Simulation summary

B27 TiSi, uniaxial ε_[001] = +2%, ε⊥ = 0 | TPSS | average DOS within approximately ±0.2 eV of the Fermi level 0.317 states/eV per atom
Bi2O2Te (I4/mmm, #139) | PET-OMAD-S (machine-learned potential) | Hill shear modulus 35.84 GPa | VRH-averaged elastic modulus E 93.28 GPa | elastic modulus C11 151.3 GPa | elastic modulus C12 73.20 GPa | elastic modulus C13 43.81 GPa | elastic modulus C33 103.7 GPa
Pd2CoFe2 (I4mm, #107) | PET-OMat-S (machine-learned potential) | elastic modulus C44 84.03 GPa | Poisson's ratio (Hill) 0.357 | longitudinal sound velocity vl (polycrystalline) 4.808 km s⁻¹ | S-wave velocity of the polycrystalline material 2.269 km s⁻¹ | Debye temperature from elastic constants 320.8 K
TiHfO4 (C2, #5), -1% equibiaxial strain in (001) | PET-OMat-S (machine-learned potential) | mean atomic volume 12.9 Å³/atom
MnGe2 (I4/mcm, #140) | revPBE | net spin moment 0.53 Bohr magnetons per atom
MgCuNaTe2 (P-4m2, #115) | PET-OMat-S (machine-learned potential) | elastic modulus C11 62.07 GPa | elastic modulus C12 17.87 GPa | elastic modulus C13 24.57 GPa | elastic modulus C33 61.95 GPa | elastic modulus C44 -16.67 GPa
normal spinel SnMg2O4 | MACE-MPA-0 (machine-learned potential) | mean atomic volume 11.6 Å³/atom
Fe9CoPtPd (Pm), -0.8% uniaxial strain along [001] | DFT (PBEsol) | maximum first-shell Pd–neighbour separation r_max 3.052 Å | mean strain normal to the load axis 0.303 %
WNbTa2O8 (Imm2, #44) | DFT (PBEsol) | maximum first-shell O–neighbour separation r_max 2.129 Å
Pb5C4Ge (P3m1, #156) | DFT (PBEsol) | mean atomic volume 20.7 Å³/atom
rock salt BaS (Fm-3m, #225) | DFT (PBE) | mean atomic volume 33.6 Å³/atom [observed: volume = 32.58 Å³/atom (diffraction)]
GeSi2N4 (Pm, #6), +2.4% equibiaxial strain in (100) | PBE0@PBE | computed energy gap 5.28 eV